Calculated properties

When orthorhombic MnFe14Co (space group Cmmm) (-0.5% [100] uniaxial strain) is calculated with DFT-PBEsol, the calculated bandgap is 0.00 eV. When AgGaS2 (chalcopyrite, I-42d) is measured, the band gap is 2.75 eV. When rhombohedral AgGaS2 (space group R-3m) is calculated with DFT-PBEsol, the calculated bandgap is 0.77 eV. When tetragonal LiO2Br (space group P42/ncm) (+2.4% equibiaxial strain in (001), other strain components zero) is calculated with HSE06+D3, the calculated bandgap is 3.33 eV. We ran DD-RSH-CAM on tetragonal CrAlF6 (space group P4/mmm) (++− spin pattern) and found that its calculated bandgap is 11.68 eV. When cubic NbCoSi (space group F-43m) is calculated with WC, the calculated bandgap is 0.85 eV. We ran DFT-HSE06 on tetragonal CaSc2CSn (space group P4/mmm) and found that its calculated bandgap is 0.00 eV. We ran DFT-r2SCAN on rhombohedral Al3B4N6As (space group R3m) and found that its calculated bandgap is 0.00 eV. When orthorhombic Nb11W (space group Immm) (pressure: 5 GPa) is calculated with DFT-r2SCAN, the calculated bandgap is 0.00 eV. We ran DFT (LDA) on orthorhombic SnPb2TeO4Br2 (space group Amm2) and found that its calculated bandgap is 1.31 eV. We ran evGW0@r²SCAN on monoclinic Pt2Ge2TeSe (space group P21) (+1% [010] uniaxial strain) and found that its calculated bandgap is 0.80 eV. When monoclinic LaY3Ge2Mo2O16 (space group C2) (+3% equibiaxial strain in (010), other strain components zero) is calculated with DFT-HSE06, the calculated bandgap is 3.63 eV. We ran DFT-r2SCAN on tetragonal CaLaFe4Pb4 (space group P4/mmm) and found that its calculated bandgap is 0.00 eV. When tetragonal Al4NbC5 (space group I4/m) is calculated with DFT-r2SCAN, the calculated bandgap is 0.00 eV. When tetragonal Sn5SSe3Te (space group I4mm) is calculated with DFT-HSE06, the calculated bandgap is 0.35 eV. We ran DD-r²SCANH on rhombohedral MgAlInHfO6 (space group R3) and found that its calculated bandgap is 6.54 eV. Experiment gives BaBiBS4 (C2/m) a band gap of 2.34 eV (experimental value quoted from Geng et al.). When monoclinic BaBiBS4 (space group C2/m) is calculated with vdW-DF-C09, the calculated bandgap is 2.01 eV. When CuCo2Al3 (space group I4/mmm) (+2.25% shear strain between [100] and [001]) is calculated with mBEEF, the calculated bandgap is 0.00 eV. When Zr6GeBi2 (space group P-62m) (P-62m order with 50% unlike pairs) is calculated with DFT-HSE06, the calculated bandgap is 0.00 eV. We ran HSE06+D3(BJ) on C10F8 (space group P21/c) and found that its calculated bandgap is 4.07 eV. When MgPtNiIn (space group F-43m) is calculated with WC, the calculated bandgap is 0.00 eV. We ran DFT-r2SCAN on MgCd2Hg2Se5 (space group C2) and found that its calculated bandgap is 0.61 eV. We ran r²SCANh on rhombohedral SrPtSb2O6 (space group R3) and found that its calculated bandgap is 2.31 eV. When monoclinic Ti2PdNiSi4 (space group Pm) (-1.2% [010] uniaxial strain) is calculated with DFT-HSE06, the calculated bandgap is 0.00 eV. We ran MGGAC on monoclinic HI3 (space group P21/m) (pressure: 1.5 GPa) and found that its calculated bandgap is 1.28 eV. When rhombohedral V3Mo3Sb2 (space group R32) is calculated with DFT-HSE06, the calculated bandgap is 0.00 eV. We ran BEEF-vdW on monoclinic AgNiF4 (space group P21/c) (↑↑↓↓ spin order) and found that its calculated bandgap is 0.00 eV. We ran rev-vdW-DF2 on hexagonal LuNi3Si2 (space group P6/mmm) ((0001) plane strained biaxially by +1%) and found that its calculated bandgap is 0.00 eV. We ran DFT-HSE06 on tetragonal Hf3Ga2 (space group P4/mbm) ((001) plane strained biaxially by +2%) and found that its calculated bandgap is 0.00 eV. When triclinic Ta2Ga3 (space group P-1) is calculated with r²SCAN-L, the calculated bandgap is 0.00 eV. When orthorhombic Ba3BiAs4 (space group Immm) (uniaxial ε_[001] = +2.25%, ε_⊥ = 0) is calculated with DFT-HSE06, the calculated bandgap is 0.00 eV. When tetragonal Zr4VC4 (space group I4/m) is calculated with PBEsol+SOC, the calculated bandgap is 0.00 eV. We ran optB88-vdW on orthorhombic Hf4TiMo (space group Amm2) (pressure: 8 GPa) and found that its calculated bandgap is 0.00 eV.